First-principles data

DFT (r2SCAN) gives B19 VPt an a of 4.379 angstrom, a b-axis lattice constant of 2.680 angstrom, a c of 4.777 angstrom, a crystallographic density D_x of 14.57 g/cc, a mean distance to the closest neighbouring atom of 2.665 angstrom and a smallest interatomic separation of 2.665 angstrom. When VPt (Pmma) is measured, a = 4.42 Å (on the paper's own axes).

DFT (PBEsol) predicts that the (100) surface of Hf2CuIn [I4/mmm] (6.6 Å film) has a work function Φ of 4.2 eV.

PET-MAD-S 1.6 (machine-learned potential) predicts that GaSb [#166] has a volume per atom of 29 Å³ per atom.

HSEsol gives a (100)-cut slab of YScGa (ca. 8 Å thick, in the ordered crystal's own setting, outermost Ga sites occupied by In) a theoretical bandgap energy of 0.0 eV.

hybrid DFT (HSE06) gives Ba3SrPt4Te4 [#12] an E_f of -1.3 eV atom⁻¹.

DFT-LDA gives Ni on the Co site (Ni_Co) in Ru3CoAl4 [#123] (1 out of 4) (remark: doubtful: it includes the strain energy of another functional's geometry) a substitution energy E_sub of -0.2 eV.

DFT (r2SCAN) gives Ru on the W site (Ru_W) in delta-WC (1 out of 18) an a of 2.910 angstrom, a c of 2.828 angstrom, an average distance from the impurity site to the 6 nearest atoms of 2.197 angstrom and a ΔV_atom/V_atom of -0.422 %.

rVV10 gives ScTeSe4 [#12] a volume per atom of 27 Å³ per atom.

PET-OMAD-S (machine-learned potential) gives Te on the Se site (Te_Se) (next to 1 Nb and 2 Zr) in a sheet of Zr2NbSe6 (1 out of 18) a substitution energy E_sub of 0.7 eV.

PET-OMat-S (machine-learned potential) gives As on the Pb site (As_Pb) in Ba4ScPb3O12 [#229] (1 out of 6) a substitution energy E_sub of -2.7 eV.

hybrid DFT (HSE06) gives Pd on the Cu site (Pd_Cu) in IrCoCuSi [#216] (1 out of 8) a DOS near E_F (about ±0.4 eV) of 0.314 states/eV per atom.

DFT (PBEsol) gives Ru substituting for Ta (6-fold site) in LiSrHTa2O7 [Ama2] (25% Ru) (remark: doubtful: the moment doesn't fit the electron count, so bands are partly filled on this k-mesh) a net spin magnetic moment per cell of 2.875 μB and a max. atomic spin moment m_s of 1.491 μB.

DFT (r2SCAN) gives Al on the Si site (Al_Si) in Ge5Si [#157] (1 out of 6) (remark: doubtful) a substitution energy E_sub of 0.1 eV.

DFT-LDA gives a neutral vacancy on the N sublattice (V_N) (site 4 of 4) in Zr8CN7 [#123] (supercell of 32 atoms) a DOS near E_F (about ±0.4 eV) of 0.325 states/eV per atom.

vdW-DF3-opt1 gives Sr2Zn2In3Ga3 [#5] a volume per atom of 23 Å³ per atom.

DFT (r2SCAN) predicts that BiAs3Se3O4 [Amm2] has an E_f of -0.5 eV atom⁻¹.

hybrid DFT (HSE06) gives Co2Rh3PtNi2 [#8] (remark: doubtful: it includes the strain energy of another functional's geometry) an E_f of -0.2 eV atom⁻¹.

DFT (r2SCAN) gives a neutral In vacancy (site 1 of 2) in Pt12PdIn3 [P4/mmm] (32-atom cell) a mean outward displacement of first-shell atoms from the defect site of -0.062 angstrom and a max. displacement of host atoms of 0.101 angstrom.

DFT (r2SCAN) gives Ir3Rh [#221] an a of 3.832 angstrom, a crystallographic density D_x of 20.05 g/cc, a mean distance to the closest neighbouring atom of 2.710 angstrom and a smallest interatomic separation of 2.710 angstrom.

HISS gives a (1 0 0)-oriented surface of ordered CdS0.2Se0.8 [#82] (19.1 Å thick) a conduction band minimum below the vacuum level of 4.9 eV.

hybrid DFT (HSE06) gives a neutral vacancy on the W sublattice (V_W) (site 3 of 3) in TaW7 [#166] (supercell of 32 atoms) a DOS near E_F (about ±0.4 eV) of 0.374 states/eV per atom.

DFT (PBEsol) gives Ag on the Li site (Ag_Li) (site 1 of 3) in Li3NpO4 [#69] (1 out of 12) a net spin magnetic moment per cell of 8 μB and a max. atomic spin moment m_s of 1.740 μB.

N12 predicts that a neutral Rh vacancy (site 1 of 3) in La2Rh4AlGe3 [P-4m2] (30-atom cell, from the pure elements) (remark: doubtful: it includes the strain energy of another functional's geometry) has a formation energy of 2.4 eV.

hybrid DFT (HSE06) gives Rb2GeF6 [#186] a theoretical largest eigenvalue gap in the neighborhood of the Fermi level of 8.602 eV and a theoretical energy gap between occupied and unoccupied states of 8.602 eV.